Relaxed structures from a DFT study of interstitial K in RuSi (P213)

They can include metastable forms and reference structures, such as a clean host or a free molecule. Learned potentials proposed many of the starting structures, and made any amorphous part.

A periodic cell (KRu80Si80, charge -1), relaxed in r2SCAN with forces of up to 0.12 eV/Å left:
161
Lattice="4.7051 9.4102 9.4102 9.4102 -4.7051 9.4102 4.7051 9.4102 -9.4102" pbc="T T T"
Ru 6.499 8.878 -6.502
Si 5.114 7.505 -5.14
Si 7.471 9.03 -4.294
Si 7.486 13.646 -4.28
Ru 5.259 5.296 -4.184
Ru 5.269 9.991 -4.137
Ru 8.877 7.691 -2.962
Si 6.661 6.684 -2.862
Ru 4.152 7.642 -2.932
Ru 8.854 12.297 -2.862
Si 6.642 11.357 -2.747
Si 4.282 5.117 -1.979
Si 9.017 5.081 -1.961
Ru 6.523 4.109 -1.923
Si 9.009 9.869 -1.927
Ru 6.547 8.867 -1.802
Si 8.997 14.502 -1.842
Ru 11.199 8.919 -1.748
Ru 7.701 6.492 -0.766
Ru 2.907 1.778 -0.592
Ru 12.308 6.523 -0.563
Si 5.101 2.774 -0.489
Si 5.058 7.44 -0.542
Ru 7.627 11.245 -0.541
Si 9.863 7.476 -0.418
Si 9.828 12.226 -0.383
Si 7.455 4.231 0.268
Si 2.769 4.264 0.339
Ru 5.096 5.117 0.329
Si 12.176 4.318 0.426
Si 12.194 9.049 0.445
Ru 5.263 10.005 0.449
Si 7.463 13.734 0.428
Ru 0.557 0.569 0.54
Ru 9.969 5.233 0.537
Si 7.566 9.109 0.451
Ru 10.02 10.08 0.597
Ru 9.989 14.707 0.577
K 6.845 6.657 1.558
Ru 4.076 7.57 1.725
Ru 4.104 2.824 1.769
Ru 8.797 2.968 1.812
Ru 13.567 7.616 1.768
Ru 9.136 7.729 1.806
Ru 8.845 12.377 1.809
Ru 8.854 17.054 1.785
Si 1.915 1.918 1.944
Si 6.607 1.983 1.944
Si 11.349 6.678 1.927
Si 11.369 16.087 1.927
Si 6.647 11.342 1.951
Si 11.414 11.389 1.952
Si 4.129 5.027 2.504
Si 4.291 0.459 2.738
Si 13.705 5.14 2.755
Si 9.054 5.198 2.801
Si 13.709 9.822 2.766
Si 9.027 9.881 2.796
Si 9.015 14.563 2.773
Ru 11.212 4.165 2.903
Ru 11.302 8.932 2.939
Ru 11.233 13.579 2.906
Ru 6.387 4.18 2.957
Ru 6.309 9.028 2.986
Si 5.503 6.554 3.691
Ru 12.322 1.819 4.127
Ru 12.351 6.521 4.127
Si 4.26 8.365 4.056
Ru 12.327 15.94 4.12
Ru 2.914 1.802 4.164
Ru 7.621 1.842 4.152
Ru 7.612 11.229 4.162
Ru 12.37 11.242 4.151
Si 5.107 2.777 4.317
Si 9.826 2.814 4.285
Ru 7.691 6.44 4.321
Si 9.868 7.492 4.264
Si 14.541 7.478 4.291
Si 9.83 12.199 4.261
Si 14.58 12.175 4.276
Si 7.477 -0.354 5.108
Si 12.204 4.319 5.104
Si 7.395 8.978 5.126
Si 12.205 9.039 5.132
Si 7.47 13.727 5.095
Si 12.18 13.72 5.114
Si 7.469 4.25 5.163
Ru 9.984 10.004 5.245
Ru 14.721 9.969 5.247
Ru 5.297 0.602 5.268
Ru 9.975 0.598 5.25
Ru 10.043 5.285 5.287
Ru 14.644 14.749 5.271
Ru 5.259 5.172 5.441
Ru 5.221 10.107 5.366
Ru 4.132 7.649 6.42
Ru 8.81 -1.705 6.513
Ru 8.877 2.937 6.506
Ru 13.572 7.646 6.488
Ru 8.886 7.657 6.507
Ru 8.853 12.347 6.452
Ru 13.619 12.327 6.464
Si 11.339 1.996 6.598
Si 6.668 6.654 6.648
Si 11.365 6.689 6.634
Si 11.403 11.339 6.59
Si 6.678 11.401 6.644
Si 16.081 11.355 6.638
Si 6.601 -2.651 6.668
Si 6.664 1.958 6.672
Si 9.012 9.855 7.437
Si 13.725 9.862 7.446
Si 9.008 0.469 7.474
Si 13.722 5.136 7.48
Si 9.018 5.156 7.465
Ru 11.186 -0.546 7.593
Ru 11.205 4.189 7.627
Ru 6.488 8.846 7.607
Ru 11.223 8.896 7.59
Ru 15.918 8.88 7.625
Ru 15.937 13.581 7.618
Ru 6.527 4.137 7.68
Ru 12.248 1.81 8.774
Ru 12.316 6.551 8.829
Ru 12.343 11.235 8.821
Ru 17.044 11.231 8.847
Ru 7.668 1.836 8.87
Ru 7.646 6.513 8.859
Si 9.811 -1.923 8.971
Si 9.862 2.785 9.002
Si 5.124 7.484 8.988
Si 9.849 7.497 8.979
Si 14.528 7.515 8.961
Si 14.524 12.234 9.023
Si 12.196 4.323 9.777
Si 7.474 9.003 9.806
Si 12.187 9.046 9.782
Si 7.51 4.319 9.86
Ru 9.994 9.991 9.928
Ru 9.973 0.551 9.969
Ru 10.013 5.295 10.024
Ru 14.68 10.03 9.964
Ru 8.927 2.942 11.234
Ru 8.864 7.661 11.194
Ru 13.557 7.697 11.168
Si 11.306 1.943 11.325
Si 11.338 6.741 11.331
Si 16.054 11.383 11.343
Si 13.616 5.382 11.912
Si 9.058 5.144 12.22
Si 13.707 9.9 12.166
Ru 11.196 -0.577 12.298
Ru 11.199 8.927 12.297
Ru 15.899 8.875 12.308
Ru 11.335 4.18 12.427
Ru 12.367 1.702 13.512
Ru 12.322 6.619 13.546
Si 9.814 7.552 13.669
Si 14.533 7.564 13.734
Si 12.096 4.599 14.816
Si 13.702 5.129 16.937

A periodic cell (KRu80Si80, atomic moments summing to 1 μB), relaxed in r2SCAN:
161
Lattice="4.7051 9.4102 9.4102 9.4102 -4.7051 9.4102 4.7051 9.4102 -9.4102" pbc="T T T"
Ru 6.503 8.873 -6.517
Si 5.139 7.517 -5.131
Si 7.457 9.006 -4.301
Si 7.463 13.689 -4.293
Ru 5.289 5.29 -4.167
Ru 5.25 9.972 -4.154
Ru 4.132 7.615 -2.917
Ru 8.818 7.634 -2.918
Ru 8.826 12.322 -2.902
Si 6.623 6.676 -2.765
Si 6.62 11.356 -2.776
Si 8.94 9.858 -1.962
Si 8.997 14.531 -1.955
Si 4.292 5.126 -1.928
Si 8.889 5.12 -1.949
Ru 6.483 4.168 -1.788
Ru 6.467 8.872 -1.79
Ru 11.119 8.95 -1.791
Ru 7.581 6.536 -0.562
Ru 7.588 11.217 -0.563
Ru 3.093 1.809 -0.462
Ru 12.084 6.691 -0.394
Si 5.114 7.472 -0.41
Si 9.779 7.507 -0.385
Si 9.81 12.184 -0.441
Si 5.219 2.785 -0.348
Si 7.478 4.31 0.429
Si 7.444 9.013 0.418
Si 7.456 13.715 0.388
Ru 0.615 0.685 0.534
Si 2.786 4.296 0.499
Si 12.015 4.331 0.493
Si 12.093 9.008 0.465
Ru 9.988 14.702 0.528
Ru 5.269 5.263 0.585
Ru 9.837 5.262 0.623
Ru 5.246 9.979 0.573
Ru 9.938 10.002 0.573
Ru 8.862 12.379 1.739
Ru 8.864 17.107 1.727
Ru 8.838 2.869 1.808
Ru 4.15 7.623 1.791
Ru 8.802 7.635 1.8
Ru 4.194 2.906 1.851
Ru 13.527 7.664 1.9
Si 6.667 11.363 1.884
Si 11.328 11.375 1.937
Si 11.358 16.077 1.913
Si 6.657 1.908 1.985
Si 1.967 1.956 1.952
Si 6.626 6.653 1.956
Si 11.279 6.666 1.958
Si 13.708 5.173 2.739
Si 9.003 9.807 2.747
Si 9.027 14.597 2.683
Si 4.298 0.408 2.789
Si 4.331 5.103 2.789
Si 8.955 5.08 2.809
Si 13.71 9.852 2.806
Ru 6.539 4.116 2.924
Ru 11.181 4.155 2.903
Ru 6.503 8.871 2.937
Ru 11.204 13.591 2.897
Ru 11.171 8.855 2.95
Ru 7.707 11.252 4.036
Ru 12.353 1.871 4.071
Ru 7.612 6.494 4.15
Ru 12.295 11.204 4.135
Ru 12.32 15.928 4.131
Ru 2.899 1.79 4.154
Ru 7.669 1.752 4.183
Ru 12.291 6.484 4.157
Si 9.86 2.731 4.297
Si 5.112 2.775 4.298
Si 5.148 7.429 4.258
Si 9.808 7.451 4.289
Si 14.505 7.473 4.284
Si 9.876 12.189 4.277
Si 14.506 12.167 4.283
Si 7.763 13.842 4.862
Si 7.503 4.265 5.124
Si 12.169 4.29 5.113
Si 12.155 9.006 5.135
Si 12.186 13.719 5.095
Si 7.405 -0.415 5.154
Ru 5.294 5.18 5.223
Si 7.5 9.073 5.158
Ru 5.376 10.175 5.188
Ru 10.093 0.469 5.271
Ru 5.24 0.587 5.253
Ru 9.962 5.232 5.269
Ru 9.953 9.993 5.278
Ru 14.667 9.975 5.256
Ru 14.643 14.65 5.277
Si 6.442 12.23 5.794
Ru 4.182 7.376 6.404
Ru 8.877 2.863 6.514
Ru 8.873 7.593 6.481
Ru 13.537 7.618 6.484
Ru 13.484 12.305 6.465
Ru 8.797 12.372 6.474
Ru 8.79 -1.7 6.576
Si 6.645 6.603 6.632
Si 11.329 6.644 6.636
Si 16.048 11.327 6.642
Si 6.511 -2.682 6.7
Si 6.64 1.925 6.657
Si 11.354 1.93 6.669
Si 11.306 11.365 6.655
Si 8.986 0.484 7.499
Si 9.005 5.091 7.466
Si 13.678 5.121 7.459
Si 9.003 9.822 7.471
Si 13.68 9.826 7.453
Ru 6.498 4.124 7.601
Ru 11.201 4.13 7.629
Ru 11.196 8.854 7.618
Ru 15.881 8.852 7.609
Si 6.025 10.979 7.597
Ru 15.69 13.49 7.645
Ru 11.179 -0.585 7.739
Ru 6.668 8.781 7.677
Ru 7.663 6.443 8.843
Ru 12.313 6.491 8.839
Ru 12.311 11.201 8.845
Ru 7.603 1.808 8.886
Ru 12.321 1.781 8.867
Si 5.152 7.438 8.926
Ru 17.001 11.199 8.864
Si 9.82 2.774 9.017
Si 9.833 7.461 8.993
Si 14.51 7.469 8.976
Si 14.477 12.145 9.034
Si 9.555 -1.75 9.108
Si 7.47 4.276 9.819
Si 12.181 4.294 9.832
Si 12.179 8.987 9.809
Si 7.521 9.005 9.875
Ru 9.944 0.578 10.005
Ru 9.985 5.253 9.981
Ru 14.641 9.949 9.954
Ru 10.019 9.954 10.018
Ru 8.838 2.919 11.211
Ru 8.864 7.604 11.207
Ru 13.527 7.6 11.189
Si 11.358 1.934 11.343
Si 16.061 11.383 11.271
Si 11.323 6.63 11.362
Si 13.691 9.836 12.142
Si 8.989 5.121 12.179
Si 13.705 5.109 12.212
Ru 11.209 -0.568 12.332
Ru 11.186 4.123 12.318
Ru 11.198 8.839 12.348
Ru 15.907 8.87 12.257
Ru 12.331 1.752 13.51
Si 14.272 7.573 13.504
Ru 12.247 6.454 13.581
Si 9.816 7.461 13.711
Si 12.15 4.173 14.472
K 13.301 4.938 16.899

A periodic cell (KRu36Si36, charge +1), relaxed in HSE06:
73
Lattice="0 -4.7051 -9.4102 -9.4102 0 4.7051 -4.7051 9.4102 0" pbc="T T T"
Si -2.028 -0.441 -8.933
Ru -5.3 2.926 -7.646
Si -2.848 -2.781 -7.457
Si -5.117 5.095 -6.663
Si -5.152 -4.374 -6.611
Si -5.155 0.366 -6.62
Ru -2.968 -0.603 -6.488
Ru -7.665 4.083 -6.483
Ru -7.687 -0.639 -6.368
Ru -1.83 -3.006 -5.308
Ru -6.525 1.733 -5.285
Ru -6.365 -2.982 -5.174
Ru -11.197 1.724 -5.208
Si -4.256 -1.987 -5.084
Si -9.017 2.715 -5.103
Si -4.323 2.709 -5.142
Si -9.264 -1.785 -4.967
Si -1.982 -0.553 -4.347
Si -6.653 4.241 -4.324
Ru -8.82 -4.077 -4.151
Si -6.643 -0.453 -4.231
Si -11.347 4.247 -4.243
Ru -4.139 5.182 -4.217
Ru -8.856 0.541 -4.074
Ru -4.168 0.507 -4.135
Ru -8.82 5.216 -4.112
Ru -5.288 2.884 -2.962
Ru -5.243 7.397 -3.032
Ru -5.297 -1.864 -2.899
Ru -9.986 2.872 -2.903
Ru -9.991 -1.783 -2.797
Si -7.464 1.926 -2.795
Si -7.479 6.634 -2.796
Si -7.474 -2.805 -2.72
Si -12.198 1.902 -2.745
Si -2.909 1.978 -2.691
Si -5.186 0.342 -1.96
Si -9.822 5.099 -1.965
Si -5.154 5.107 -2.037
K -0.845 0.208 -1.893
Si -9.796 0.37 -1.874
Ru -12.336 4.082 -1.805
Ru -7.622 4.117 -1.815
Ru -3.005 4.191 -1.781
Ru -3.118 -0.654 -1.741
Ru -7.594 -0.608 -1.737
Ru -6.465 1.786 -0.654
Si -9.237 2.813 -0.595
Ru -6.494 6.517 -0.596
Si -8.991 -2.027 -0.45
Ru -11.247 1.7 -0.545
Ru -11.17 6.395 -0.55
Ru -2.018 1.96 -0.358
Si -4.304 2.739 -0.374
Si -9.021 7.367 -0.359
Si -4.27 7.434 -0.422
Si -6.403 4.416 0.21
Si -11.406 4.231 0.412
Si -6.619 -0.402 0.46
Ru -8.757 0.67 0.525
Si -6.811 9.011 0.524
Ru -4.282 0.514 0.642
Ru -8.761 5.122 0.591
Ru -4.175 5.271 0.59
Si -7.691 2.748 1.125
Ru -5.372 2.92 1.779
Ru -9.973 7.481 1.809
Ru -10.053 2.938 1.857
Si -12.196 6.554 1.939
Si -7.485 6.616 1.943
Si -9.864 5.12 2.79
Si -8.137 1.509 2.928
Ru -12.2 8.73 2.948

A periodic cell (KRu36Si36, net moment 1 μB), relaxed in HSE06:
73
Lattice="0 -4.7051 -9.4102 -9.4102 0 4.7051 -4.7051 9.4102 0" pbc="T T T"
Si -2.025 -0.447 -8.932
Ru -5.293 2.926 -7.643
Si -2.846 -2.781 -7.461
Si -5.114 5.099 -6.666
Si -5.154 -4.377 -6.604
Si -5.156 0.363 -6.619
Ru -2.973 -0.608 -6.486
Ru -7.666 4.076 -6.484
Ru -7.688 -0.637 -6.373
Ru -1.832 -3.012 -5.321
Ru -6.523 1.733 -5.286
Ru -6.368 -2.969 -5.173
Ru -11.194 1.705 -5.203
Si -4.256 -1.987 -5.081
Si -9.019 2.706 -5.104
Si -4.317 2.704 -5.147
Si -9.254 -1.794 -4.972
Si -1.973 -0.551 -4.355
Si -6.653 4.24 -4.33
Ru -8.821 -4.069 -4.15
Si -6.643 -0.456 -4.231
Si -11.345 4.257 -4.232
Ru -4.135 5.181 -4.223
Ru -8.846 0.537 -4.063
Ru -4.175 0.496 -4.132
Ru -8.823 5.215 -4.115
Ru -5.285 2.888 -2.973
Ru -5.268 7.363 -3.027
Ru -5.298 -1.868 -2.894
Ru -9.99 2.875 -2.904
Ru -9.989 -1.777 -2.798
Si -7.456 1.927 -2.794
Si -7.484 6.621 -2.788
Si -7.476 -2.802 -2.715
Si -12.203 1.909 -2.75
Si -2.911 1.98 -2.698
Si -5.186 0.336 -1.955
Si -9.823 5.101 -1.963
Si -5.163 5.114 -2.048
K -0.837 0.198 -1.906
Si -9.788 0.38 -1.854
Ru -12.337 4.095 -1.811
Ru -7.62 4.121 -1.82
Ru -3.011 4.191 -1.782
Ru -3.116 -0.662 -1.74
Ru -7.59 -0.608 -1.727
Ru -6.438 1.799 -0.66
Ru -11.287 1.711 -0.552
Si -9.257 2.815 -0.6
Ru -6.501 6.517 -0.572
Ru -11.169 6.398 -0.545
Si -8.998 -2.018 -0.44
Ru -2.017 1.958 -0.361
Si -4.293 2.741 -0.372
Si -9.022 7.367 -0.351
Si -4.266 7.422 -0.433
Si -6.394 4.406 0.198
Si -11.406 4.232 0.41
Si -6.631 -0.382 0.481
Ru -8.749 0.716 0.49
Si -6.809 9.004 0.523
Ru -4.28 0.511 0.644
Ru -8.762 5.117 0.59
Ru -4.174 5.267 0.595
Si -7.694 2.758 1.111
Ru -5.37 2.92 1.781
Ru -9.975 7.478 1.812
Ru -10.06 2.944 1.859
Si -7.48 6.612 1.939
Si -12.211 6.565 1.952
Si -9.863 5.117 2.794
Si -8.125 1.497 2.906
Ru -12.175 8.732 2.985

A periodic cell (KRu36Si36, charge -1), relaxed in HSE06 with forces of up to 0.14 eV/Å left:
73
Lattice="0 -4.7051 -9.4102 -9.4102 0 4.7051 -4.7051 9.4102 0" pbc="T T T"
Ru -5.273 2.889 -7.602
Si -2.722 -2.787 -7.535
Si -5.007 -4.22 -6.658
Si -5.12 0.374 -6.638
Si -5.107 5.07 -6.613
Ru -2.82 -0.525 -6.492
Ru -7.804 -0.382 -6.46
Ru -7.597 4.097 -6.521
Si -9.844 -1.065 -5.375
Ru -1.73 -2.946 -5.331
Ru -6.462 1.774 -5.251
Ru -11.179 1.875 -5.288
Si -4.23 -1.995 -5.182
Si -4.256 2.728 -5.151
Ru -6.385 -3.042 -5.117
Si -8.975 2.833 -5.093
Si -1.902 -0.44 -4.354
Si -6.724 -0.495 -4.328
Si -11.336 4.241 -4.281
Si -6.564 4.273 -4.332
Ru -4.109 0.532 -4.189
Ru -8.877 0.678 -4.086
Ru -8.716 5.23 -4.141
Ru -4.064 5.271 -4.125
Si -11.452 -0.164 -4.042
Ru -13.55 5.168 -4.04
Ru -9.985 -1.795 -3.04
Ru -5.2 -1.823 -2.956
Ru -5.152 2.937 -2.966
Ru -5.268 7.526 -2.969
Ru -9.963 2.969 -2.902
Si -7.426 -2.801 -2.823
Si -2.776 1.936 -2.839
Si -12.19 2.028 -2.765
Si -7.374 1.971 -2.845
Si -7.434 6.603 -2.779
Si -5.043 0.327 -2.035
Si -9.732 5.138 -1.958
Ru -7.598 -0.632 -1.932
Ru -2.86 -0.604 -1.865
Si -9.814 0.381 -1.938
Si -5.042 5.108 -1.928
Ru -7.515 4.113 -1.787
Ru -12.322 4.152 -1.765
Ru -2.781 4.156 -1.718
Ru -6.337 1.704 -0.791
Ru -1.724 1.688 -0.659
Ru -11.239 1.805 -0.624
Ru -11.184 6.501 -0.618
Ru -6.452 6.503 -0.593
Si -8.976 -1.968 -0.495
Si -9.026 2.721 -0.538
Si -4.184 2.692 -0.469
Si -8.983 7.497 -0.464
Si -4.307 7.523 -0.416
Si -6.635 -0.487 0.215
Ru -8.983 0.421 0.327
Si -11.308 4.311 0.356
Si -6.524 4.387 0.44
Ru -8.821 5.308 0.435
Si -6.604 8.93 0.371
Ru -4.055 0.467 0.488
Ru -4.13 5.378 0.565
K -7.217 1.948 1.532
Ru -10.004 2.878 1.707
Ru -4.905 2.949 1.715
Ru -10.002 7.683 1.749
Si -7.454 6.604 1.95
Si -12.206 6.73 1.918
Si -9.945 0.309 2.49
Si -9.874 5.394 2.491
Ru -12.411 8.884 2.92
Si -8.543 1.866 3.655

A periodic cell (KRu36Si36, charge +1), relaxed in DD-RSH-CAM with forces of up to 0.15 eV/Å left:
73
Lattice="0 -4.7051 -9.4102 -9.4102 0 4.7051 -4.7051 9.4102 0" pbc="T T T"
Si -2.027 -0.44 -8.926
Ru -5.299 2.92 -7.639
Si -2.858 -2.78 -7.454
Si -5.12 5.096 -6.662
Si -5.156 -4.373 -6.612
Si -5.165 0.368 -6.623
Ru -2.968 -0.591 -6.494
Ru -7.663 4.089 -6.485
Ru -7.684 -0.637 -6.367
Ru -1.837 -2.996 -5.3
Ru -6.531 1.742 -5.278
Ru -6.361 -2.979 -5.171
Ru -11.201 1.725 -5.199
Si -4.255 -1.982 -5.085
Si -9.016 2.72 -5.101
Si -4.319 2.711 -5.146
Si -9.271 -1.785 -4.968
Si -1.985 -0.559 -4.353
Si -6.65 4.242 -4.32
Ru -8.824 -4.082 -4.157
Si -6.643 -0.453 -4.226
Si -11.348 4.25 -4.237
Ru -4.142 5.181 -4.223
Ru -8.862 0.541 -4.075
Ru -4.176 0.501 -4.145
Ru -8.824 5.215 -4.117
Ru -5.279 2.88 -2.96
Ru -5.229 7.387 -3.042
Ru -5.296 -1.874 -2.892
Ru -9.985 2.868 -2.898
Ru -9.993 -1.798 -2.791
Si -7.465 1.929 -2.798
Si -7.484 6.641 -2.801
Si -7.478 -2.812 -2.719
Si -12.203 1.905 -2.742
Si -2.906 1.977 -2.694
Si -5.191 0.341 -1.963
Si -9.827 5.098 -1.962
Si -5.152 5.106 -2.032
K -0.838 0.188 -1.905
Si -9.804 0.367 -1.874
Ru -12.33 4.099 -1.806
Ru -7.615 4.125 -1.824
Ru -2.998 4.199 -1.781
Ru -7.591 -0.602 -1.741
Ru -3.123 -0.646 -1.742
Ru -6.462 1.791 -0.656
Si -9.239 2.813 -0.598
Ru -6.497 6.526 -0.594
Si -8.983 -2.028 -0.458
Ru -11.256 1.701 -0.535
Ru -11.169 6.4 -0.54
Ru -2.021 1.959 -0.36
Si -4.303 2.746 -0.371
Si -9.017 7.369 -0.36
Si -4.264 7.437 -0.415
Si -6.4 4.418 0.203
Si -11.404 4.227 0.416
Si -6.616 -0.405 0.462
Ru -8.754 0.666 0.511
Si -6.81 9.015 0.525
Ru -4.294 0.515 0.642
Ru -8.762 5.11 0.58
Ru -4.185 5.27 0.581
Si -7.685 2.748 1.123
Ru -5.37 2.916 1.784
Ru -9.962 7.469 1.817
Ru -10.043 2.933 1.869
Si -12.189 6.548 1.94
Si -7.493 6.614 1.944
Si -9.862 5.124 2.793
Si -8.132 1.507 2.928
Ru -12.187 8.724 2.95

A periodic cell (KRu36Si36, net moment 1 μB), relaxed in DD-RSH-CAM:
73
Lattice="0 -4.7051 -9.4102 -9.4102 0 4.7051 -4.7051 9.4102 0" pbc="T T T"
Si -2.026 -0.445 -8.928
Ru -5.291 2.92 -7.636
Si -2.853 -2.781 -7.458
Si -5.113 5.098 -6.666
Si -5.155 -4.379 -6.604
Si -5.162 0.363 -6.618
Ru -2.968 -0.6 -6.493
Ru -7.661 4.082 -6.486
Ru -7.685 -0.632 -6.37
Ru -1.836 -3.008 -5.312
Ru -6.528 1.738 -5.28
Ru -6.365 -2.969 -5.17
Ru -11.198 1.71 -5.196
Si -4.314 2.705 -5.151
Si -4.254 -1.983 -5.083
Si -9.019 2.709 -5.105
Si -9.26 -1.79 -4.972
Si -1.973 -0.555 -4.357
Si -6.65 4.237 -4.328
Ru -8.822 -4.072 -4.157
Si -6.642 -0.457 -4.23
Si -11.347 4.257 -4.232
Ru -4.138 5.177 -4.23
Ru -8.851 0.535 -4.064
Ru -4.178 0.49 -4.139
Ru -8.823 5.215 -4.119
Ru -5.277 2.883 -2.97
Ru -5.244 7.364 -3.028
Ru -5.297 -1.875 -2.89
Ru -9.987 2.873 -2.903
Ru -9.986 -1.786 -2.792
Si -7.458 1.929 -2.799
Si -7.479 6.628 -2.791
Si -7.478 -2.808 -2.716
Si -12.205 1.909 -2.747
Si -2.913 1.982 -2.7
Si -5.191 0.336 -1.958
Si -9.823 5.102 -1.961
Si -5.164 5.115 -2.047
K -0.841 0.192 -1.903
Si -9.791 0.378 -1.855
Ru -12.329 4.102 -1.812
Ru -7.612 4.127 -1.829
Ru -3.008 4.199 -1.784
Ru -3.122 -0.653 -1.742
Ru -7.584 -0.605 -1.733
Ru -6.444 1.802 -0.661
Si -9.259 2.818 -0.603
Ru -6.505 6.529 -0.57
Ru -11.289 1.709 -0.544
Ru -11.171 6.402 -0.54
Si -8.991 -2.02 -0.447
Ru -2.023 1.961 -0.357
Si -4.297 2.745 -0.369
Si -9.02 7.368 -0.351
Si -4.264 7.423 -0.426
Si -6.393 4.41 0.194
Si -11.404 4.232 0.411
Si -6.628 -0.388 0.477
Ru -8.751 0.702 0.486
Si -6.813 9.006 0.53
Ru -4.293 0.511 0.643
Ru -8.764 5.11 0.583
Ru -4.181 5.265 0.59
Si -7.696 2.757 1.112
Ru -5.373 2.914 1.786
Ru -9.969 7.467 1.818
Ru -10.059 2.941 1.864
Si -12.203 6.557 1.948
Si -7.484 6.61 1.939
Si -9.863 5.118 2.795
Si -8.124 1.5 2.909
Ru -12.176 8.729 2.974

A periodic cell (KRu36Si36, charge -1), relaxed in DD-RSH-CAM with forces of up to 0.10 eV/Å left:
73
Lattice="0 -4.7051 -9.4102 -9.4102 0 4.7051 -4.7051 9.4102 0" pbc="T T T"
Ru -4.902 -1.762 -7.677
Ru -5.269 2.878 -7.594
Si -2.72 -2.794 -7.537
Si -5.007 -4.222 -6.656
Si -5.122 0.377 -6.635
Si -5.109 5.068 -6.606
Ru -2.818 -0.519 -6.496
Ru -7.783 -0.378 -6.467
Ru -7.592 4.101 -6.527
Si -9.84 -1.069 -5.374
Ru -1.738 -2.945 -5.327
Ru -11.18 1.879 -5.28
Si -4.219 -1.993 -5.175
Ru -6.464 1.779 -5.242
Si -4.254 2.73 -5.152
Ru -6.38 -3.024 -5.117
Si -8.978 2.837 -5.096
Si -1.901 -0.443 -4.354
Si -6.721 -0.492 -4.325
Si -11.337 4.244 -4.282
Si -6.563 4.27 -4.328
Ru -4.114 0.528 -4.192
Ru -8.878 0.682 -4.094
Ru -8.722 5.222 -4.145
Ru -4.066 5.268 -4.129
Si -11.455 -0.16 -4.042
Ru -13.56 5.162 -4.034
Ru -9.983 -1.801 -3.042
Ru -5.142 2.935 -2.96
Ru -5.264 7.518 -2.968
Ru -5.192 -1.832 -2.949
Ru -9.964 2.967 -2.897
Si -7.428 -2.803 -2.825
Si -2.777 1.933 -2.837
Si -12.193 2.026 -2.769
Si -7.373 1.974 -2.846
Si -7.434 6.6 -2.779
Si -5.045 0.326 -2.036
Si -9.732 5.137 -1.955
Ru -7.597 -0.63 -1.943
Ru -2.857 -0.6 -1.872
Si -9.816 0.382 -1.944
Si -5.043 5.112 -1.927
Ru -7.505 4.119 -1.788
Ru -12.317 4.157 -1.766
Ru -2.774 4.163 -1.719
Ru -6.337 1.705 -0.791
Ru -1.729 1.682 -0.653
Ru -11.246 1.808 -0.623
Ru -11.191 6.505 -0.614
Ru -6.458 6.515 -0.587
Si -8.979 -1.968 -0.499
Si -9.029 2.727 -0.541
Si -4.182 2.696 -0.466
Si -8.985 7.5 -0.466
Si -4.306 7.528 -0.418
Si -6.636 -0.493 0.209
Ru -8.988 0.422 0.314
Si -11.307 4.309 0.362
Si -6.525 4.395 0.441
Ru -8.832 5.307 0.43
Si -6.604 8.926 0.373
Ru -4.063 0.463 0.483
Ru -4.142 5.372 0.555
K -7.214 1.943 1.525
Ru -10 2.867 1.71
Ru -10 7.68 1.751
Si -7.455 6.604 1.949
Si -12.206 6.729 1.92
Si -9.946 0.308 2.482
Si -9.874 5.396 2.491
Ru -12.405 8.889 2.918
Si -8.544 1.858 3.659

A periodic cell (KRu36Si36, net moment 1 μB), relaxed in HSE06 with forces of up to 0.14 eV/Å left:
73
Lattice="0 -4.7051 -9.4102 -9.4102 0 4.7051 -4.7051 9.4102 0" pbc="T T T"
Ru -4.978 -1.729 -7.66
Ru -5.266 2.881 -7.589
Si -2.718 -2.796 -7.504
Si -5.024 -4.252 -6.642
Si -5.091 0.4 -6.62
Si -5.103 5.065 -6.599
Ru -2.834 -0.546 -6.489
Ru -7.597 4.1 -6.507
Ru -7.765 -0.466 -6.412
Ru -1.74 -2.954 -5.314
Si -9.81 -1.094 -5.344
Ru -6.466 1.767 -5.251
Ru -11.177 1.854 -5.281
Si -4.231 -1.98 -5.156
Ru -6.38 -3.009 -5.133
Si -4.256 2.724 -5.142
Si -8.975 2.819 -5.091
Si -6.694 -0.472 -4.288
Si -1.904 -0.451 -4.347
Si -11.33 4.24 -4.278
Si -6.577 4.273 -4.317
Ru -4.11 0.528 -4.171
Si -11.468 -0.21 -4.056
Ru -8.863 0.669 -4.086
Ru -8.74 5.232 -4.138
Ru -4.061 5.261 -4.12
Ru -13.54 5.165 -4.027
Ru -9.984 -1.802 -3.023
Ru -5.163 2.935 -2.96
Ru -5.274 7.512 -2.953
Ru -5.201 -1.837 -2.941
Ru -9.96 2.952 -2.9
Si -7.431 -2.805 -2.802
Si -2.78 1.93 -2.82
Si -12.182 2.013 -2.764
Si -7.378 1.969 -2.835
Si -7.444 6.601 -2.768
Si -5.048 0.326 -2.014
Si -9.748 5.122 -1.953
Ru -7.59 -0.639 -1.919
Si -9.811 0.376 -1.936
Si -5.042 5.111 -1.932
Ru -2.871 -0.606 -1.832
Ru -12.313 4.142 -1.757
Ru -7.534 4.113 -1.783
Ru -2.792 4.14 -1.714
Ru -6.347 1.717 -0.776
Ru -1.722 1.681 -0.638
Ru -11.239 1.794 -0.617
Ru -11.166 6.481 -0.599
Ru -6.454 6.493 -0.582
Si -8.983 -1.974 -0.485
Si -9.033 2.71 -0.527
Si -4.203 2.708 -0.443
Si -8.971 7.47 -0.445
Si -4.307 7.511 -0.406
Si -6.635 -0.503 0.228
Ru -8.999 0.404 0.338
Si -11.31 4.29 0.366
Si -6.512 4.356 0.398
Si -6.61 8.931 0.4
Ru -4.06 0.501 0.52
Ru -8.789 5.281 0.497
Ru -4.126 5.357 0.567
K -7.237 1.912 1.521
Ru -10.007 2.869 1.724
Ru -9.99 7.667 1.754
Si -12.198 6.71 1.928
Si -7.438 6.611 1.955
Si -9.961 0.284 2.504
Si -9.876 5.354 2.521
Ru -12.402 8.867 2.929
Si -8.554 1.82 3.639
